DFT results

CoGe, film, in (100) orientation,, approximately 11 Å thick, with Pd on the outermost Co sites by DFT-PBEsol → electronic DOS in a window of about ±0.2 eV centered on the Fermi energy 0.575 states/eV per atom
rhombohedral BiI₃ (R3̄), 2D form, 1 monolayer by DFT-HSE06 (remark: doubtful: the k-points may have missed a band edge, or a crossing of bands) → VBM depth below vacuum 7.1 eV; vs measured: BiI3 (R-3): ionisation energy = 6.3 eV (film, ultraviolet photoelectron spectroscopy)
half-Heusler YNiBi by MACE-MPA-0+D3(BJ) (machine-learned potential) → formation energy per atom -0.7 eV atom⁻¹
W₂P₃N (Cm) by DFT-r2SCAN → bulk elastic modulus 196 GPa
ordered Zr₀.₅Ti₀.₅GeO₄ (Immm) by DFT-PBEsol → formation energy per atom -2.5 eV atom⁻¹
YVS₆ (Pm), 2D form, 2 layers thick by DFT (LDA) (remark: doubtful) → workfunction 6.0 eV
CdCN₂ (C2/m) by DFT-PBEsol → maximum zone-centre vibrational frequency of the computational cell 2042 cm⁻¹
TaNb₂MoAl₁₂ (Pmmm) by DFT-r2SCAN → unit-cell edge length a 3.824 Å, b 7.631 Å, unit-cell parameter c 8.483 Å